TiW2Mn2 (space group R-3m) / r2SCAN / bulk modulus B: 159 GPa
Cr2RuS5 (space group P63/mmc) / r²SCAN+rVV10 (remark: the magnetic order is undecided) / max. atomic moment: 2.68 μ_B / magnetisation μ0M: 0.00 T / abs(P(EF)): 0.00 % / energy advantage of parallel spin alignment over the best alternative arrangement: -11 meV per magnetic atom
Y4FeAs4O (space group R-3m) / r²SCAN+rVV10 / heat of formation: -1.81 eV/atom
InVO4-V / r2SCAN / electronic part of the relative permittivity at the r²SCAN level: 6.15
MgNbO3 (space group R3c), bands: r2scan, kelvin: 600 / r²SCAN+DMFT on the frontier bands at 600 K / instantaneous local magnetic moment along one axis from DMFT on the frontier bands: 1 μ_B
ordered Hf0.5Ti0.5CrMn (space group Imm2) / r2SCAN / density ρ: 8.13 g/cm3 / decomposition energy (negative if stable): 76 meV/atom / cohesion energy: 4.10 eV/atom / DOS at the Fermi level: 0.85 per eV per atom
Mn2SiO4 (space group Fddd) / r²SCAN+U+rVV10 / bulk modulus B: 138 GPa; vs lab value: Mn2SiO4 (olivine, Pnma): bulk modulus = 128.8 GPa (single crystal, 298 K, adiabatic, Hill average of single-crystal constants, resonance)
zavaritskite (BiOF) / AFQMC on the volume (with the RPA's size correction) / AFQMC bulk modulus: 102 GPa / V_AFQMC: 14.33 Å^3/atom / volume correction ΔV/V from AFQMC: -1.2 %; vs lab value: volume = 14.57 Å³/atom (diffraction)